DFT results

rhombohedral BaTiO3 (R3m), -1.6% biaxial strain in the (10-10) plane by HSE06 => computed smallest direct gap 4.113 eV [measured: unstrained BaTiO3 (P4mm): smallest direct gap 3.05 eV (298 K, optical absorption)]
rock-salt SrSe (Fm-3m), pressure: 4 GPa by PBE => computed smallest direct gap 2.664 eV [measured: SrSe (NaCl structure, Fm-3m) at ambient pressure: smallest direct gap 4.47 eV (2 K, at X)]
Na2O (Fm-3m) by PBE => computed smallest direct gap 1.875 eV
InAl2Sb3 (P3m1), -0.5% uniaxial strain along [0001] by WC => computed smallest direct gap 0.655 eV
orthorhombic ordered Sn0.25Ge0.75O2 (Cmmm) by HSE06@PBE => computed smallest direct gap 2.997 eV
SnGeN2 (Ima2), -1.5% biaxial strain in the (010) plane by r2SCAN => computed smallest direct gap 1.683 eV
rhombohedral ordered Mg0.5Zn0.5O (R-3m) by PBEsol => computed smallest direct gap 2.920 eV [measured: Mg0.5Zn0.5O (alloy, P63mc): band gap 4.5 eV (film)]
tetragonal SrHfO3 (I4/mcm) by r2SCAN => computed smallest direct gap 4.639 eV [measured: SrHfO3 (Pnma): band gap 6.1 eV (film, spectroscopic ellipsometry)]
trigonal W2Mo2Se5Te3 (P3m1) by HSE06@PBE => computed smallest direct gap 1.638 eV
orthorhombic InS (Pnnm), pressure: 3 GPa by r2SCAN => computed smallest direct gap 1.785 eV [measured: InS (orthorhombic, Pnnm) at ambient pressure: smallest direct gap 2.58 eV (single crystal, 10 K, optical absorption)]
AlVO4 (P63mc) by HSE03 => computed smallest direct gap 4.490 eV
BiOI, nanosheet, uniaxial strain of +1% parallel to the shortest primitive vector by PBE => computed smallest direct gap 2.033 eV